Task: estimate the DFT-LDA result for GaAlBSbP2 (space group C2, monoclinic).
Answer: ΔE_f -0.08 eV/atom

Task: estimate the DFT (PBEsol) result for InWN3 (space group P2_1/m, monoclinic).
Answer: ΔE_f -0.11 eV/atom

Q: What does DFT (PBEsol) give for YPtAg (space group Cmcm, orthorhombic)?
A: The ΔE_f is -0.81 eV/atom.

Q: What does MACE-MPA-0 (machine-learned potential) give for Rh4CuAl5 (space group P-6m2)?
A: The lowest ω_opt(Γ) (< 0 if imaginary) is 51.04 cm-1.

Task: estimate the PET-OMat-S (machine-learned potential) result for Ga4NSbPAs (space group I-4, tetragonal).
Answer: polycrystalline longitudinal sound velocity 5.147 km/s, aggregate shear-wave velocity V_S 3.035 km/s and Θ_D (elastic) 365.3 K

Task: estimate the DD-RSH-CAM result for NaC2S2 (space group C2/m, monoclinic).
Answer: theoretical minimum direct band gap 2.874 eV

Task: estimate the r2SCAN meta-GGA result for ScAg2Si2 (space group I4/mmm, tetragonal).
Answer: average DOS within approximately ±0.2 eV of the Fermi level 0.245 states/eV per atom, G_VRH 43.09 GPa, polycrystalline Young's modulus (Hill) 114.3 GPa, elastic stiffness c11 145.6 GPa, elastic stiffness c12 91.59 GPa and elastic stiffness c13 82.51 GPa

Task: estimate the DFT (PBEsol) result for AlB6N4P3 (space group R3m, rhombohedral) (+3% biaxial strain in the (0001) plane).
Answer: energy difference ΔE with respect to the unstrained lattice 22.37 meV atom⁻¹ and ⟨σ_∥⟩ (tension positive) 12.97 GPa

Q: What does HSEsol give for wurtzite ZnTe (space group P6_3mc, hexagonal) (+1.5% biaxial strain in the (10-10) plane)?
A: The theoretical minimum direct band gap is 1.926 eV.
In experiments on ZnTe (P63mc), the band gap is 2.3 eV (nanostructure, micro-photoluminescence of single nanowires at room temperature).

Q: What does PET-OMat-S (machine-learned potential) give for B4N2PAs (space group P3m1, trigonal) (at 3 GPa) (remark: without LO-TO splitting)?
A: The maximum zone-center phonon frequency (no LO-TO splitting) is 941 cm-1.

Q: What does r2SCAN meta-GGA give for In6N5P (space group P31m, trigonal)?
A: The mean atomic volume is 17.0 Å3/atom.

Q: What does PET-OMAD-S (machine-learned potential) give for TiGeO4 (space group Cmmm, orthorhombic)?
A: The relative energy E_rel (reference: I-4m2 structure) is -45.82 meV atom⁻¹.